First-principles data

Pt3S4Te2 in C2/m; PBEsol; separation of the closest pair of atoms 2.400 Å
Cs2OsCl6 in Fm-3m, (111) surface, 11.7 Å film; PBEsol+SOC; electron affinity 4.81 eV
TaNbMo₁₀ in C2/m; SOGGA; E_form -0.07 eV/atom
Sn₂S₃Se in P1̄, 2D sheet, 1 layer; PBEsol+D3(BJ) (remark: doubtful); hole effective mass (harmonic mean over directions) 0.456 m_0
CdZn₂Te₃ in Cc, thallium substitutional on cadmium (TlCd), 1 in 6; r2SCAN+D3(BJ)-ATM (remark: doubtful: it includes the strain energy of another functional's geometry); substitution energy E_sub 1.41 eV
SrAuSi in P3m1, neutral missing silicon atom (VSi), 54-atom cell, from the pure elements; vdW-DF3-opt1 (remark: doubtful: it includes the strain energy of another functional's geometry); energy of formation 1.17 eV
Bi₂O₂BrI, neutral bismuth on the iodine site (BiI) in a sheet, 24-atom cell; SOGGA (remark: doubtful: the moment doesn't fit the electron count, so bands are partly filled on this k-mesh); total spin moment per cell 0.667 μ_B; maximum atom-resolved spin moment 0.234 μ_B
Nb₂FePtSn₂ in Fdd2, phosphorus substitutional on tin (PSn), 1 in 8; PBEsol; substitution energy E_sub 0.13 eV
Ba₂PbB₆O₁₂ in R3̄, lanthanum substitutional on barium (LaBa), 1 in 4; r2SCAN; total spin moment per cell 1 μ_B; maximum atom-resolved spin moment 0.188 μ_B
Hg₃ZnSe₄ in I4̄2m, (100) surface, 6.0 Å film; GAM; IP 5.70 eV
InAl₅P₆ in C222; HSE06; calculated widest band gap in the vicinity of the Fermi level 2.329 eV; calculated energy gap between occupied and unoccupied states 2.329 eV
NaMgIrH₆ in F4̄3m, manganese substitutional on iridium (MnIr), 1 in 4; r2SCAN; total spin moment per cell 2 μ_B; maximum atom-resolved spin moment 2.099 μ_B
Ga₃AlP₃As in Pmm2, tellurium substitutional on phosphorus (TeP) (site 3 of 6), 1 in 12; HSE06; substitution energy E_sub 1.74 eV
MgSc₃S in Pm3̄m, iron substitutional on magnesium (FeMg), 1 in 8; SOGGA (remark: doubtful); N(E) within ~0.4 eV of E_F 0.880 states/eV per atom
LaY₅Ni₄Au₄ in P1; r2SCAN; cell volume per atom 21.5 Å³ per atom
Ti₂WMoTe₈ in Pmm2, chromium substitutional on molybdenum (CrMo), 1 in 4; rVV10; a 3.679 Å; unit-cell edge length b 13.85 Å; c 6.441 Å; average distance from the dopant site to its 6 nearest neighbors 2.749 Å; relative change in volume per atom 0.103 %
tetragonal TlS in I4/mcm, (100) surface, 11.5 Å film; PBEsol; electron affinity 4.67 eV
SrCa₄O₅ in C2/m, (010) surface, 6.8 Å film; PBEsol; electron affinity 1.31 eV
WMo₉ in P4/mmm, (110) surface, 8.9 Å film; r2SCAN (remark: doubtful); N(E) within ~0.2 eV of E_F 0.857 states/eV per atom
rock-salt TaC in Fm3̄m, neutral interstitial oxygen atom (Oᵢ), 32-atom cell, C-rich; r2SCAN (remark: doubtful); energy of formation 2.11 eV
BiSnO₂Br in Fmm2; r2SCAN; calculated E_gap 1.41 eV
VRu₃ in P6₃/mmc, (0001) surface, 8.4 Å film; r2SCAN; average distance from each atom to its closest neighbor 2.449 Å; distance between the top and bottom atomic planes of the slab 6.274 Å; separation of the closest pair of atoms 2.437 Å
AuCu₂Zn in I4̄m2, (100) surface, 5.6 Å film; HSEsol (remark: doubtful: it includes the strain energy of another functional's geometry); specific surface energy 1.42 J/m²
AgAlSe₂ in P4₂/m; HSE06; cell volume per atom 32.8 Å³ per atom; vs lab value: AgAlSe2 (I-42d): volume = 23.83 Å³/atom (diffraction)